How well do first-principles methods describe AgC3ON3 (Pbca)?

Volume
- calculated, r²SCAN+rVV10: 14.01 Å³/atom
- calculated, r2SCAN: 14.71 Å³/atom
- lab: 14.85 Å³/atom (296 K, diffraction)